Simulation summary

PBEsol+D3(BJ) predicts that ordered ZnS0.5Se0.5 (P3m1) has an E_f of -0.7 eV/atom.
LDA gives Mn2PtPd5 (P4/mmm) (remark: doubtful: it includes the strain energy of another functional's geometry) an E_f of -0.1 eV/atom.
SevenNet-0 (machine-learned potential) gives Cd2CuGeO4 (Cm) an E_f of -0.9 eV/atom.
SevenNet-l3i5 (machine-learned potential) predicts that SiPbN2F2 (Cmmm) (remark: doubtful: it includes the strain energy of another functional's geometry) has an E_f of -0.8 eV/atom.
GGA-PBEsol gives Cd2Mn3O5 (I4/mmm) an E_f of -1.1 eV/atom.
GGA-PBEsol predicts that CaPbPBr (Pmm2) has an E_f of -0.8 eV/atom.
GGA-PBE gives V8RuSn4Si2 (I-42m) an E_f of -0.1 eV/atom.
GGA-PBEsol gives GeSSe (C2) an E_f of -0.2 eV/atom.
SCAN gives Mg2Pt (P6222) (remark: doubtful: it includes the strain energy of another functional's geometry) an E_f of -0.9 eV/atom. In experiments on Mg2Pt (I4/mcm), the formation enthalpy is -196 kJ/mol (at 298 K, by solution calorimetry).
GGA-PBEsol predicts that In3GaAl2Sb6 (Cm) has an E_f of -0.1 eV/atom.
GGA-PBE gives HfGeTi2O8 (P422) an E_f of -2.5 eV/atom.
PW91 predicts that HfO2 (P42/nmc) (remark: doubtful: it includes the strain energy of another functional's geometry) has an E_f of -3.6 eV/atom. Measurements on HfO2 (phase not stated) find a formation enthalpy of -266 kcal/mol, or -3.84 eV/atom (298 K).
LDA predicts that NbN (Fm-3m) has an E_f of -1.4 eV/atom. Experimentally, NbN (phase not stated) has a formation enthalpy of -237.7 kJ/mol (298 K).
MACE-MPA-0 (machine-learned potential) predicts that Ti4Al2CN (P-3m1) has an E_f of -1.0 eV/atom.
PET-OMAD-S+D3(BJ) (machine-learned potential) predicts that As2Te2ClI (P3m1) has an E_f of -0.3 eV/atom.
r²SCAN+rVV10 gives CdIn2SiO6 (P-6m2) an E_f of -1.8 eV/atom.
PBE+D3 predicts that In2PAs (R3m) has an E_f of -0.2 eV/atom.
PBE+U predicts that MgFe4Ag3O8 (C2/m) has an E_f of -1.3 eV/atom.
PBE+U predicts that NaTi6Cr2O13 (R-3) has an E_f of -3.0 eV/atom.
LDA gives Ba2AsTaO6 (P4/mmm) an E_f of -3.0 eV/atom.
GGA-PBE gives Si2Bi2O (I4/mmm) an E_f of -0.3 eV/atom.
PET-OMAD-S (machine-learned potential) gives In3NSb2 (Immm) (remark: doubtful: it includes the strain energy of another functional's geometry) an E_f of 0.2 eV/atom.
GGA-PBEsol predicts that CsPt2S3 (R-3m) has an E_f of -0.7 eV/atom.
rev-vdW-DF2 gives ordered PtGe0.125Si0.875 (Pm) (remark: doubtful: it includes the strain energy of another functional's geometry) an E_f of -0.6 eV/atom.